[LDA] VTi2SiC4 (space group P3m1), -1.5% uniaxial strain along [11-20]: calculated bandgap energy = 0.00 eV
[HSE06] Al4SiC4 (space group P63mc), +0.75% uniaxial strain along [11-20]: calculated bandgap energy = 1.89 eV [experiment: unstrained Al4SiC4 (hexagonal wurtzite-type Al4SiC4, P63mc): band gap 2.5 eV (phase modulated spectroscopic ellipsometry)]
[M06-2X] PdSe₂Br₆ (space group P1̄), at a pressure of 3 GPa: calculated bandgap energy = 4.38 eV
[LDA] HfSi7 (space group Fm-3m): calculated bandgap energy = 0.00 eV
[LDA] AlSiP (space group R3m), +2.25% (112̄0) biaxial strain: calculated bandgap energy = 0.76 eV
[HSE06] Al₃NP₂ (space group P6₃mc): calculated bandgap energy = 0.92 eV
[LDA] L12 TaRh3 (space group Pm-3m), -2.4% uniaxial strain along [001]: calculated bandgap energy = 0.00 eV
[r²SCAN] Cd2Cu4S3Se3 (space group P3m1): calculated bandgap energy = 0.00 eV
[PBEsol] B4 magnesium sulphide: calculated bandgap energy = 3.31 eV
[evGW0@r2SCAN] GaAl₄As₄Sb (space group Imm2), constrained to the InAl₄As₄Sb lattice: calculated bandgap energy = 1.84 eV
[DD-r2SCANH] BaCaTe₂ (space group P4/mmm): calculated bandgap energy = 2.85 eV
[HSE06] tetragonal yttrium niobate (space group I4₁/a), +1.5% uniaxial strain parallel to [001]: calculated bandgap energy = 5.48 eV [experiment: unstrained YNbO4 (monoclinic fergusonite, C2/c): band gap 4.55 eV (powder, UV-vis diffuse reflectance)]